Simulation summary

CsO3Cl (R3m), (11-20)-plane biaxial strain: +0.75% / DFT-PBE / strain component in the direction normal to (11-20) -0.528 %
MoRe (Cmmm), at 16 GPa / DFT-PBE / mass per unit volume 15.99 g/cm3 / mean nearest-neighbor separation 2.669 Å / shortest interatomic distance involving Mo 2.669 Å
TaAl5 (P-3m1) / DFT-PBEsol (remark: doubtful: the k-mesh, or the interpolation on it, may be too coarse) / cell length a 2.897 Å / c-axis lattice parameter 27.32 Å
W3Ge2Si4 (I4/mmm), (001)-plane biaxial strain: +0.75% / DFT-PBEsol / V/N 14.1 A^3/atom
BiNbTe4 (P21/m) / DFT-r2SCAN / cell length a 6.853 Å / b 3.763 Å / c-axis lattice parameter 14.63 Å / mass per unit volume 7.152 g/cm3 / mean nearest-neighbor separation 2.862 Å / conventional-cell β 91.25 deg
Cd8Se3Te5 (Pm), Pm order with 50% unlike pairs / DFT-HSE06 (remark: doubtful: it includes the strain energy of another functional's geometry) / energy per atom referenced to the Pm-ordered phase with 46% unlike pairs -4.265 meV/atom
ReMoO6 (P4/mmm), under an applied pressure of 7.5 GPa / DFT-PBEsol / DOS within ~0.2 eV of EF 0.154 states/eV per atom
B1 YN, +1.6% uniaxial deformation along [110], cell otherwise fixed / B3LYP / calculated minimum vertical band gap 2.066 eV; vs observed: unstrained YN (Fm-3m): smallest direct gap = 1.45 eV (powder, optical absorption edge)
Ti2VTa2C5 (R-3m) / DFT-PBE / DOS within ~0.2 eV of EF 0.343 states/eV per atom
Cr2WHfN4 (P3m1), -2% biaxial strain in the (0001) plane / SevenNet-l3i5 (machine-learned potential) / V/N 9.5 A^3/atom
ScCl2 (Fm-3m) / DFT-PBEsol / DOS within ~0.2 eV of EF 1.759 states/eV per atom / mean carrier speed at the Fermi energy 1.300 10⁵ m/s / intraband plasma frequency ωp (isotropic average) 2.531 eV / ρ0λ averaged over transport directions 12.01 10⁻¹⁶ Ω m²
cubic KTaO3, +3% uniaxial strain parallel to [110] / DFT-PBEsol / average high-frequency dielectric constant 5.603 / static refractive index n(0) averaged over directions 2.367; vs observed: unstrained KTaO3 (Pm-3m): electronic permittivity = 4.3 (single crystal, infrared reflectivity); unstrained KTaO3 (cubic perovskite, Pm-3m): refractive index = 2.24 (at 633 nm, 298 K)
B2 RuAl (Pm-3m), (001)-plane biaxial strain: -1.2% / DFT-PBEsol / DOS within ~0.2 eV of EF 0.755 states/eV per atom / mean carrier speed at the Fermi energy 5.770 10⁵ m/s / strain energy 4.395 meV/atom / mean in-plane stress (negative in compression) -4.369 GPa
ordered SnS1.75Se0.25 (P3m1) / PBE+D3(BJ) / heat of formation -0.50 eV atom⁻¹
TiNbMo2 (Imm2) / PET-OMat-S (machine-learned potential) / V/N 16.5 A^3/atom
HfTiO4 (C2/m), -0.8% biaxial strain in the (001) plane / rev-vdW-DF2 / CBM effective mass 0.82 m0